Volume, by material and method

C3H4KN3OS3 (P-1): calculated: r²SCAN+rVV10 13.55 Å³/atom | measured: 14.16 Å³/atom (299 K, diffraction)
(H3O)CF3SO3 (P21/c): calculated: r²SCAN+rVV10 10.67 Å³/atom | measured: 11.89 Å³/atom (diffraction)
CuBr2 (C2/m): calculated: rev-vdW-DF2 24.88 Å³/atom; DFT-r2SCAN 27.27 Å³/atom; r²SCAN+U+rVV10 25.02 Å³/atom | measured: 25.58 Å³/atom (293 K, diffraction)
AgAsS2 (R-3): calculated: DFT-r2SCAN 22.09 Å³/atom; PET-MAD-S 1.6 (machine-learned potential) 22.28 Å³/atom; DFT-PBEsol 20.48 Å³/atom | measured: 21.44 Å³/atom (diffraction)
BaHgSnS4 (Pnn2): calculated: r²SCAN+rVV10 27.84 Å³/atom | measured: 27.66 Å³/atom (diffraction)
SrCaSn (Pnma): calculated: DFT (LDA) 32.4 Å³/atom; DFT-PBEsol 33.79 Å³/atom; DFT-HSE06 35.25 Å³/atom | measured: 35.12 Å³/atom (diffraction)
ThAs8O18 (C2/c): calculated: DFT-r2SCAN 15.34 Å³/atom | measured: 15.02 Å³/atom (293 K, diffraction)
Yb3Cu6Sn5 (Immm): calculated: DFT-r2SCAN 19.34 Å³/atom | measured: 19.66 Å³/atom (diffraction)
P4N4Br8 (P42/n): calculated: r²SCAN+rVV10 24.09 Å³/atom | measured: 24.20 Å³/atom (diffraction)
Sm2O2S (P-3m1): calculated: DFT-PBEsol 16.92 Å³/atom; DFT-r2SCAN 17.75 Å³/atom; DFT-HSE06 17.62 Å³/atom | measured: 17.64 Å³/atom (diffraction); 17.56 Å³/atom (diffraction)
C6H8CuIN2 (P21/c): calculated: r²SCAN+rVV10 10.83 Å³/atom | measured: 11.53 Å³/atom (298 K, diffraction); 12.03 Å³/atom (293 K, diffraction)
Na2Mn2Si2O7 (P21/c): calculated: r²SCAN+U 12.81 Å³/atom | measured: 12.86 Å³/atom (diffraction)